First-principles data

V2HfO (Cmmm) was studied in r2SCAN+SOC, where its net magnetic moment μ equals 0.25 μB/atom.
Within r2SCAN+rVV10, chromium silicon telluride (CrSiTe3) (R-3) (+2.4% uniaxial strain parallel to [1-100]) is found to have a net magnetic moment μ of 0.60 μB/atom. Measurements on unstrained CrSiTe3 (R-3) find a saturation moment per atom of 0.572 μB (single crystal, 2 K, SQUID magnetometry).
Pb2Fe (I4/mcm) was studied in DFT-PBEsol, where its net magnetic moment μ equals 0.79 μB/atom.
Within DFT-PBEsol, cubic GaFeMn2 (remark: doubtful) is found to have a net magnetic moment μ of 0.27 μB/atom. When GaFeMn2 (tetragonal Heusler (D0_22-type), I4/mmm) is measured, the saturation moment per atom is 0.1775 μB (5 K, magnetometry).
Within DFT-HSE06, GaCo2Ge (Fm-3m) ((001) in-plane biaxial strain of +1.5%) is found to have a net magnetic moment μ of 0.46 μB/atom.
Within MS0, BiMnLaO6 (P312) (remark: not the ground state) is found to have a net magnetic moment μ of 0.33 μB/atom.
Within SCAN, FeGa (Pm-3m) is found to have a net magnetic moment μ of 1.14 μB/atom.
Within DFT-HSE06, AlTiRu (I4mm) ([110]–[001] shear strain: +2.25%) is found to have a net magnetic moment μ of 0.33 μB/atom.
Ag3Ti (P63/mmc) ((0001) in-plane biaxial strain of -2%) was studied in DFT-PBEsol, where its net magnetic moment μ equals 0.21 μB/atom.
YSmO2Br2 (Imma) ((001) in-plane biaxial strain of +0.5%) was studied in rVV10, where its net magnetic moment μ equals 0.83 μB/atom.
Fe6TiTa3Sc2 (I4mm) was studied in DFT-r2SCAN, where its net magnetic moment μ equals 0.12 μB/atom.
MnPtSe4 (P-1) was studied in DFT (LDA), where its net magnetic moment μ equals 0.00 μB/atom.
Within DFT (LDA), Zr3Rh6Fe2Co (C2/m) (remark: not the ground state) is found to have a net magnetic moment μ of 0.39 μB/atom.
GaMn2Ti (Fm-3m) (in the unit cell of WMn2Ga) was studied in OFR2 (remark: doubtful), where its net magnetic moment μ equals 0.74 μB/atom.
Within HSE12, Fe6SiGe2 (P-62m) (remark: doubtful: it relaxed to a cell whose proportions differ from the given one's by over 8%) is found to have a net magnetic moment μ of 1.97 μB/atom.
Co2LaGe2 (I4/mmm) (in the unit cell of LaAu2Ge2) was studied in DFT-PBEsol, where its net magnetic moment μ equals 0.32 μB/atom.
Within DFT-r2SCAN, tetragonal perovskite SRO (I4/mcm) (+2% [001] uniaxial strain, lateral dimensions fixed) is found to have a net magnetic moment μ of 0.40 μB/atom. In experiments on unstrained SrRuO3 (GdFeO3-type orthorhombic perovskite, Pnma), the saturation moment per atom is 0.32 μB (approximate).
Within AM05, MoLiNa2F6 (Fm-3m) is found to have a net magnetic moment μ of 0.30 μB/atom.
Within DFT-PBEsol, Zn2Mn2S3Te (Pm) is found to have a net magnetic moment μ of 0.01 μB/atom.
Within DFT (LDA), VMoS2Se2 (P-6m2) is found to have a net magnetic moment μ of 0.04 μB/atom.
Within DFT-r2SCAN, stannite MnCu2GeSe4 is found to have a net magnetic moment μ of 0.62 μB/atom.
NiCuGe3O8 (Cm) was studied in DFT-PBEsol, where its net magnetic moment μ equals 0.23 μB/atom.
Within DFT-r2SCAN, ReAgF6 (R-3) is found to have a net magnetic moment μ of 0.25 μB/atom.
Al2GaFe3 (P4/mmm) (-3.6% biaxial strain in (001), no Poisson relaxation) was studied in DFT-r2SCAN (remark: doubtful: it relaxed to a cell whose proportions differ from the given one's by over 8%), where its net magnetic moment μ equals 0.62 μB/atom.